r²SCAN+U shifted to the HSE06 gap gives La3Ga2CrO9 in P-3m1 a refractive index in the long-wavelength limit of 2.14, a clamped-ion dielectric permittivity ε(∞) of 4.57, a 589 nm refractive index of 2.19, an optical birefringence (λ → ∞) of 0.001, an optical anisotropy Δn (589 nm) of 0.001 and an Abbe number Vd of 34. r²SCAN shifted to the HSE06 gap gives Cr3AlMg2S8 in R-3m a refractive index in the long-wavelength limit of 2.50, a clamped-ion dielectric permittivity ε(∞) of 6.27, a 589 nm refractive index of 2.68, an optical birefringence (λ → ∞) of 0.048, an optical anisotropy Δn (589 nm) of 0.065 and an Abbe number Vd of 10. r²SCAN shifted to the HSE06 gap gives AlBiGeO5 in C2/c a refractive index in the long-wavelength limit of 2.06, a clamped-ion dielectric permittivity ε(∞) of 4.24, a 589 nm refractive index of 2.11, an optical birefringence (λ → ∞) of 0.059, an optical anisotropy Δn (589 nm) of 0.057 and an Abbe number Vd of 27. r²SCAN+U shifted to the HSE06 gap gives FeLaBaO4 in Pnma a refractive index in the long-wavelength limit of 2.08, a clamped-ion dielectric permittivity ε(∞) of 4.33, a 589 nm refractive index of 2.14, an optical birefringence (λ → ∞) of 0.026, an optical anisotropy Δn (589 nm) of 0.034 and an Abbe number Vd of 23. r²SCAN+rVV10 shifted to the HSE06 gap gives Na(H2SO4)3(HSO4) in P1 a refractive index in the long-wavelength limit of 1.53, a clamped-ion dielectric permittivity ε(∞) of 2.34, a 589 nm refractive index of 1.54, an optical birefringence (λ → ∞) of 0.063, an optical anisotropy Δn (589 nm) of 0.065 and an Abbe number Vd of 89. r²SCAN shifted to the HSE06 gap gives Ag3(NO3)2(SCN) in P-1 a refractive index in the long-wavelength limit of 1.95, a clamped-ion dielectric permittivity ε(∞) of 3.79, a 589 nm refractive index of 2.01, an optical birefringence (λ → ∞) of 0.341, an optical anisotropy Δn (589 nm) of 0.382 and an Abbe number Vd of 22. r²SCAN+U shifted to the HSE06 gap predicts that Ti3FeBaNa2KSi4O18 in P1 has a refractive index in the long-wavelength limit of 1.81, a clamped-ion dielectric permittivity ε(∞) of 3.28, a 589 nm refractive index of 1.85, an optical birefringence (λ → ∞) of 0.079, an optical anisotropy Δn (589 nm) of 0.092 and an Abbe number Vd of 30. r²SCAN shifted to the HSE06 gap gives Pa2BaRb2O7 in I4/mmm a refractive index in the long-wavelength limit of 1.86, a clamped-ion dielectric permittivity ε(∞) of 3.46, a 589 nm refractive index of 1.89, an optical birefringence (λ → ∞) of 0.047, an optical anisotropy Δn (589 nm) of 0.048 and an Abbe number Vd of 40. r²SCAN+rVV10 shifted to the HSE06 gap predicts that CuI in P-3m1 has a refractive index in the long-wavelength limit of 2.32, a clamped-ion dielectric permittivity ε(∞) of 5.39, a 589 nm refractive index of 2.43, an optical birefringence (λ → ∞) of 0.071, an optical anisotropy Δn (589 nm) of 0.082 and an Abbe number Vd of 16. In experiments on CuI (F-43m), the refractive index is 2.321 (at 632.8 nm) and the electronic permittivity is 4.84. r²SCAN+rVV10 shifted to the HSE06 gap predicts that RuBrCl6 in C2/c has a refractive index in the long-wavelength limit of 2.52, a clamped-ion dielectric permittivity ε(∞) of 6.35, a 589 nm refractive index of 2.54, an optical birefringence (λ → ∞) of 0.693, an optical anisotropy Δn (589 nm) of 0.708 and an absorption threshold for vertical transitions at α = 1 μm⁻¹ of 1.51 eV. r²SCAN shifted to the HSE06 gap gives IrPaBa2S6 in Fm-3m a refractive index in the long-wavelength limit of 2.84, a clamped-ion dielectric permittivity ε(∞) of 8.05, a 589 nm refractive index of 3.29, an absorption threshold for vertical transitions at α = 1 μm⁻¹ of 2.35 eV, a theoretical offset of the absorption onset above the band gap of 0.17 eV and an absorption threshold for vertical transitions at α = 10 μm⁻¹ of 2.51 eV. r²SCAN+U+rVV10 shifted to the HSE06 gap gives CrK5Cl8 in Cmmm a refractive index in the long-wavelength limit of 1.56, a clamped-ion dielectric permittivity ε(∞) of 2.43, a 589 nm refractive index of 1.58, an optical birefringence (λ → ∞) of 0.010, an optical anisotropy Δn (589 nm) of 0.011 and an Abbe number Vd of 34. r²SCAN shifted to the HSE06 gap gives Na3La2TiS6 in C2/m a refractive index in the long-wavelength limit of 2.19, a clamped-ion dielectric permittivity ε(∞) of 4.80, a 589 nm refractive index of 2.29, an optical birefringence (λ → ∞) of 0.159, an optical anisotropy Δn (589 nm) of 0.197 and an absorption threshold for vertical transitions at α = 1 μm⁻¹ of 3.16 eV. r²SCAN+rVV10 shifted to the HSE06 gap gives NbCoCs2S4 in P-1 a refractive index in the long-wavelength limit of 2.12, a clamped-ion dielectric permittivity ε(∞) of 4.51, a 589 nm refractive index of 2.24, an optical birefringence (λ → ∞) of 0.321, an optical anisotropy Δn (589 nm) of 0.419 and an absorption threshold for vertical transitions at α = 1 μm⁻¹ of 2.53 eV. r²SCAN+rVV10 shifted to the HSE06 gap gives LuBiTe3 in R3m a refractive index in the long-wavelength limit of 3.75, a clamped-ion dielectric permittivity ε(∞) of 14.1, a 589 nm refractive index of 4.56, an optical birefringence (λ → ∞) of 0.127, an optical anisotropy Δn (589 nm) of 0.267 and an absorption threshold for vertical transitions at α = 1 μm⁻¹ of 1.42 eV. r²SCAN+rVV10 shifted to the HSE06 gap predicts that IrH2Cl6 in C2/c has a refractive index in the long-wavelength limit of 2.09, a clamped-ion dielectric permittivity ε(∞) of 4.35, a 589 nm refractive index of 2.13, an optical birefringence (λ → ∞) of 0.237, an optical anisotropy Δn (589 nm) of 0.673 and an absorption threshold for vertical transitions at α = 1 μm⁻¹ of 1.44 eV. r²SCAN+rVV10 shifted to the HSE06 gap gives Ag2BaSe2 in P-3m1 a refractive index in the long-wavelength limit of 2.62, a clamped-ion dielectric permittivity ε(∞) of 6.88, a 589 nm refractive index of 2.90, an optical birefringence (λ → ∞) of 0.025, an optical anisotropy Δn (589 nm) of 0.003 and an absorption threshold for vertical transitions at α = 1 μm⁻¹ of 1.66 eV. r²SCAN shifted to the HSE06 gap predicts that praseodymium oxytelluride (Pr2O2Te) in I4/mmm has a refractive index in the long-wavelength limit of 2.48, a clamped-ion dielectric permittivity ε(∞) of 6.13, a 589 nm refractive index of 2.65, an optical birefringence (λ → ∞) of 0.188, an optical anisotropy Δn (589 nm) of 0.272 and an absorption threshold for vertical transitions at α = 1 μm⁻¹ of 2.96 eV. r²SCAN+rVV10 shifted to the HSE06 gap predicts that UCl2F2 in C2/m has a refractive index in the long-wavelength limit of 1.74, a clamped-ion dielectric permittivity ε(∞) of 3.04, a 589 nm refractive index of 1.77, an optical birefringence (λ → ∞) of 0.159, an optical anisotropy Δn (589 nm) of 0.180 and an Abbe number Vd of 35. r²SCAN+U shifted to the HSE06 gap predicts that Na2VO8P2 in P21/c has a refractive index in the long-wavelength limit of 1.65, a clamped-ion dielectric permittivity ε(∞) of 2.74, a 589 nm refractive index of 1.67, an optical birefringence (λ → ∞) of 0.073, an optical anisotropy Δn (589 nm) of 0.079 and an Abbe number Vd of 47. r²SCAN+U shifted to the HSE06 gap gives U3NiCs2O12 in R-3m a refractive index in the long-wavelength limit of 2.27, a clamped-ion dielectric permittivity ε(∞) of 5.14, a 589 nm refractive index of 2.52, an optical birefringence (λ → ∞) of 0.181, an optical anisotropy Δn (589 nm) of 0.316 and an absorption threshold for vertical transitions at α = 1 μm⁻¹ of 2.39 eV. r²SCAN+rVV10 shifted to the HSE06 gap gives Y3ScO4Br4 in Amm2 a refractive index in the long-wavelength limit of 1.99, a clamped-ion dielectric permittivity ε(∞) of 3.97, a 589 nm refractive index of 2.03, an optical birefringence (λ → ∞) of 0.109, an optical anisotropy Δn (589 nm) of 0.118 and an Abbe number Vd of 35. r²SCAN shifted to the HSE06 gap predicts that Na4Bi3InS8 in R-3m has a refractive index in the long-wavelength limit of 2.75, a clamped-ion dielectric permittivity ε(∞) of 7.57, a 589 nm refractive index of 3.04, an optical birefringence (λ → ∞) of 0.212, an optical anisotropy Δn (589 nm) of 0.307 and an absorption threshold for vertical transitions at α = 1 μm⁻¹ of 2.77 eV. r²SCAN shifted to the HSE06 gap predicts that sodium octafluoroprotactinate(V) (Na3PaF8) in Pm-3m has a refractive index in the long-wavelength limit of 1.49, a clamped-ion dielectric permittivity ε(∞) of 2.23, a 589 nm refractive index of 1.51, an Abbe number Vd of 58, an absorption threshold for vertical transitions at α = 1 μm⁻¹ of 6.77 eV and a theoretical offset of the absorption onset above the band gap of 0.15 eV. r²SCAN+U shifted to the HSE06 gap gives NpFePbO6 in P-31c a refractive index in the long-wavelength limit of 2.36, a clamped-ion dielectric permittivity ε(∞) of 5.55, a 589 nm refractive index of 2.68, an optical birefringence (λ → ∞) of 0.121, an optical anisotropy Δn (589 nm) of 0.240 and an absorption threshold for vertical transitions at α = 1 μm⁻¹ of 2.08 eV. r²SCAN shifted to the HSE06 gap gives Cu2SrCs2H6 in R-3m a refractive index in the long-wavelength limit of 1.89, a clamped-ion dielectric permittivity ε(∞) of 3.59, a 589 nm refractive index of 1.99, an optical birefringence (λ → ∞) of 0.040, an optical anisotropy Δn (589 nm) of 0.031 and an Abbe number Vd of 11. r²SCAN shifted to the HSE06 gap predicts that La2HAsO in I-4m2 has a refractive index in the long-wavelength limit of 3.07, a clamped-ion dielectric permittivity ε(∞) of 9.45, a 589 nm refractive index of 3.40, an optical birefringence (λ → ∞) of 0.209, an optical anisotropy Δn (589 nm) of 0.034 and an absorption threshold for vertical transitions at α = 1 μm⁻¹ of 0.74 eV. r²SCAN shifted to the HSE06 gap gives EuBaF5 in C2/c a refractive index in the long-wavelength limit of 1.50, a clamped-ion dielectric permittivity ε(∞) of 2.26, a 589 nm refractive index of 1.51, an optical birefringence (λ → ∞) of 0.018, an optical anisotropy Δn (589 nm) of 0.019 and an Abbe number Vd of 110. r²SCAN+rVV10 shifted to the HSE06 gap gives GaSiTe3 in P-31m a refractive index in the long-wavelength limit of 3.61, a clamped-ion dielectric permittivity ε(∞) of 13.1, a 589 nm refractive index of 3.85, an optical birefringence (λ → ∞) of 0.539, an optical anisotropy Δn (589 nm) of 0.818 and an absorption threshold for vertical transitions at α = 1 μm⁻¹ of 1.16 eV. r²SCAN shifted to the HSE06 gap gives BaSi6N8 in Imm2 a refractive index in the long-wavelength limit of 2.05, a clamped-ion dielectric permittivity ε(∞) of 4.21, a 589 nm refractive index of 2.09, an optical birefringence (λ → ∞) of 0.035, an optical anisotropy Δn (589 nm) of 0.040 and an Abbe number Vd of 38. r²SCAN+rVV10 shifted to the HSE06 gap gives C10H8N2 in P21/c a refractive index in the long-wavelength limit of 1.80, a clamped-ion dielectric permittivity ε(∞) of 3.25, a 589 nm refractive index of 1.87, an optical birefringence (λ → ∞) of 0.563, an optical anisotropy Δn (589 nm) of 0.654 and an Abbe number Vd of 16. r²SCAN+rVV10 shifted to the HSE06 gap gives C7H14Br2O3 in Pmn21 a refractive index in the long-wavelength limit of 1.61, a clamped-ion dielectric permittivity ε(∞) of 2.59, a 589 nm refractive index of 1.63, an optical birefringence (λ → ∞) of 0.120, an optical anisotropy Δn (589 nm) of 0.131 and an Abbe number Vd of 52.